| Crystal | Symmetry | System | experiment | Functional | Remark | Result |
|---|---|---|---|---|---|---|
| CuAlF2Cl2 | P4mm, tetragonal | - | - | PBE+D3(BJ) | - | unit cell dimension a 3.566 angstrom; lattice parameter c 8.025 angstrom; mass density 3.245 g/cm³; mean nearest-neighbor separation 1.979 angstrom |
| FeZnTe2 | P-4m2, tetragonal | - | - | r²SCAN+rVV10 | - | magnetic moment 0.0 μB per atom |
| Sc6BSnSi | P-6, hexagonal | - | - | PET-OMat-S (machine-learned potential) | - | shear modulus (VRH average) 43.49 GPa; Young's modulus (Voigt–Reuss–Hill average) 110.0 GPa; elastic constant C11 124.3 GPa; elastic constant C12 46.08 GPa; elastic constant C13 59.92 GPa; elastic constant C33 122.5 GPa |
| Ga2AlN3 | Immm | +1% uniaxial strain along [001] | Ga2AlN3 (alloy, P63mc): band gap 4.09 eV (film, photoluminescence peak) | DFT-LDA | - | calculated bandgap energy 1.3 eV |
| PdNiIn3 | P3m1, trigonal | +1.5% [0001] uniaxial strain | - | PET-OMAD-S (machine-learned potential) | - | volume 19 Å³/atom |
| SnGe4Te5 | I4/mmm | at 2 GPa | - | DFT (PBE) | - | unit cell dimension a 4.263 angstrom; lattice parameter c 30.09 angstrom; mass density 6.362 g/cm³; mean nearest-neighbor separation 2.953 angstrom; minimum first-shell distance around Te 2.925 angstrom; maximum first-shell Te–neighbour separation r_max 3.112 angstrom |
| LiBiSn2O6 | R3 | - | - | AM05 | - | calculated direct gap Eg,dir 2.725 eV |
| PbSe | - | sheet, +2.4% biaxial strain in its plane | - | DFT (PBEsol) | - | mean nearest-neighbor separation 2.772 angstrom; height difference Δz between the highest and lowest atoms 2.834 angstrom; minimum first-shell distance around Pb 2.772 angstrom; maximum first-shell Pb–neighbour separation r_max 3.134 angstrom |
| TaSnSe4 | - | 2D slab | - | DFT (PBEsol) | - | WF 5.3 eV |
| HfZr3O8 | P-4m2 | -1.5% biaxial strain in the (001) plane | - | PET-OMAD-S (machine-learned potential) | - | strain-induced change in total energy 8.706 meV per atom; mean in-plane stress (negative in compression) -8.629 GPa |
| AlPO4 | P63mc | -1.2% biaxial strain in the (0001) plane | - | PBE+D4 | - | hole effective mass (harmonic mean over directions) 1.620 m₀; strain-induced change in total energy 3.216 meV per atom; mean in-plane stress (negative in compression) -2.422 GPa |
| Mg2ZrHfO6 | P4/mmm, tetragonal | - | - | DFT (PBE) | - | mass density 5.036 g/cm³; mean nearest-neighbor separation 2.209 angstrom; unit cell dimension a 5.781 angstrom; lattice parameter c 4.087 angstrom; Mg-site bond length averaged over the 12 nearest neighbours 2.891 angstrom |
| Co3NiSi8 | R-3m, rhombohedral | +0.5% [11-20] uniaxial strain | - | DFT (PBE) | - | lattice parameter c 37.22 angstrom; mass density 4.926 g/cm³; mean nearest-neighbor separation 2.302 angstrom; minimum first-shell distance around Ni 2.337 angstrom; maximum first-shell Ni–neighbour separation r_max 2.383 angstrom; mean ε_trans -0.155 % |
| HfSSe | P3m1, trigonal | - | - | r2SCAN meta-GGA | - | calculated bandgap energy 1.0 eV |
| Sc3NSe3 | P-62m | - | - | CHGNet 0.3.0 (machine-learned potential) | - | volume 20 Å³/atom |
| CuPt-ordered In2PAs | - | - | - | r2SCAN meta-GGA | - | volume 27 Å³/atom |
| Zn2Cd2SeTe3 | R3m, rhombohedral | - | - | DFT (PBE) | - | unit cell dimension a 4.450 angstrom; lattice parameter c 43.70 angstrom; mass density 5.434 g/cm³; mean nearest-neighbor separation 2.655 angstrom; minimum first-shell distance around Cd 2.710 angstrom; maximum first-shell Cd–neighbour separation r_max 2.864 angstrom |
| MoSSe | P-6m2 | -0.8% uniaxial strain along [1-100] | MoSSe (Janus 2H-type monolayer, P3m1): highest zone-centre phonon 444 cm⁻¹ (monolayer, 10 K, Raman) | GFN1-xTB (tight binding) | doubtful: it relaxed to a cell whose proportions differ from the given one's by over 8%; without LO-TO splitting | maximum zone-center phonon frequency (no LO-TO splitting) 392 1/cm |
| TiTaSiGe | Pmmm, orthorhombic | under biaxial strain of -2% in the (001) plane | - | r2SCAN meta-GGA | - | unit cell dimension a 3.527 angstrom; b-axis length 4.554 angstrom; lattice parameter c 7.665 angstrom; mass density 8.887 g/cm³; mean nearest-neighbor separation 2.591 angstrom; minimum first-shell distance around Ta 2.629 angstrom |
| K2ClI | Amm2 | - | - | DFT-LDA | - | ΔEf -2.1 eV per atom |
| W2Si | Ibam | - | - | r2SCAN meta-GGA | - | volume 14 Å³/atom |
| Ta2W4CN5 | P3m1, trigonal | - | - | revPBE | - | DOS near EF (about ±0.4 eV) 0.360 states/eV per atom |
| GeBiInTe4 | I-4m2, tetragonal | - | - | revPBE | - | DOS near EF (about ±0.2 eV) 0.356 states/eV per atom |
| WMoS4 | P-6m2 | +1.5% biaxial strain in the (0001) plane | - | r²SCAN+rVV10 | - | strain-induced change in total energy 7.312 meV per atom; mean in-plane stress (negative in compression) 4.296 GPa |